First-principles data

At the rev-vdW-DF2 level, PbCs2Br4 (space group C2/m) (with the lattice vectors of Rb2PbBr4) shows a computed bandgap of 2.91 eV.
At the PET-OMat-S+D3(BJ) (machine-learned potential) level, C4H8Cl2N8Zn (space group P21/c) (at 1.5 GPa) shows a mean atomic volume of 10.7 Å³ per atom. Measurements on C4H8Cl2N8Zn (P21/c) at ambient pressure find a volume of 12.12 Å³/atom (293 K, diffraction).
According to PET-OMat-S (machine-learned potential), HfSc2Cu (space group P4/mmm) has an elastic stiffness constant C44 of 50.31 GPa, an isotropic Poisson ratio (VRH) of 0.291, an aggregate compressional wave velocity VP of 4.332 km s⁻¹, a shear sound speed (polycrystalline) of 2.352 km s⁻¹ and a ΘD (elastic) of 287.0 K.
According to DFT (PBEsol), ordered Mg0.5Cd0.25Zn0.25Te (space group Pm) has an orientationally averaged effective hole mass (harmonic average) of 0.255 m_0.
According to GW (G₀W₀@r²SCAN), K2CaI4 (space group C2/m) has a computed minimum vertical band gap of 6.245 eV.
According to TM, Fe4BaO7 (space group P63/m) (remark: not the ground state; doubtful: it includes the strain energy of another functional's geometry) has an enthalpy of formation of -1.50 eV per atom.
According to DFT-LDA, GaTlSeTe (space group P-6m2) has an enthalpy of formation of -0.21 eV per atom.
According to DFT-LDA, AgF2 (space group Cmce) (+0.5% isotropic strain within the (010) plane) has a density of states N(E) averaged over approximately EF ± 0.2 eV of 0.577 states/eV per atom, a strain energy per atom of 0.298 meV atom⁻¹ and a half-trace of the in-plane stress tensor (compression negative) of 0.797 GPa.